| Formula | Symmetry | Case | Theory | Result | expt. |
|---|---|---|---|---|---|
| Ag3VO4 (silver orthovanadate) | #121 | - | r²SCAN | enthalpy of formation -1.24 eV atom⁻¹ | - |
| K2NiPdF6 | P4/mmm | - | r2SCAN linear response, Monte Carlo | AFM transition temperature T_N from linear-response J_ij 589 K | - |
| Fe4VO8 | #12 | - | r2SCAN+U | theoretical density 4.67 g/cm3; energy above the lowest-energy combination of other phases 97 meV/atom | - |
| BaAuAl3 | I4mm | - | GGA-PBE | theoretical density 5.94 g/cm3; energy above the lowest-energy combination of other phases -30 meV/atom; cohesion energy 3.51 eV atom⁻¹; N(E_F) 0.48 per eV per atom | - |
| KPF6 (potassium hexafluorophosphate) | #71 | - | r²SCAN | volume 13.9 A^3/atom | KPF6 (Pa-3): volume = 14.32 Å³/atom (diffraction) |
| CsNb2O4 | Pmc21 | - | r²SCAN | volume 16.2 A^3/atom | - |
| LiRhSi | #129 | - | r²SCAN | volume 16.1 A^3/atom | - |
| LiCaF3 | R3c | - | PBE0 | calculated minimum direct band gap 10.23 eV; theoretical density 2.80 g/cm3; energy above the lowest-energy combination of other phases 70 meV/atom | - |
| ZrCCl8 | P-1 | no spin | r2SCAN+rVV10 | calculated minimum direct band gap 4.10 eV | - |
| InAsO4·H2O | P-1 | - | r2SCAN+rVV10 | calculated E_gap 3.15 eV | - |
| PdCl3 (palladium(III) chloride) | #15 | gap: HSE06, wavelength: 589, thickness: 500 | r2SCAN+rVV10 with independent particles and HSE06's gap, at long wavelengths | independent-particle refractive index in the long-wavelength limit 3.54; long-wavelength birefringence in the independent-particle approximation 1.280 | - |
| BeCO3 (beryllium carbonate) | #152 | - | HSE | enthalpy of formation -1.96 eV atom⁻¹ | BeCO3 (phase not stated): formation enthalpy = -245 kcal/mol (298.15 K) |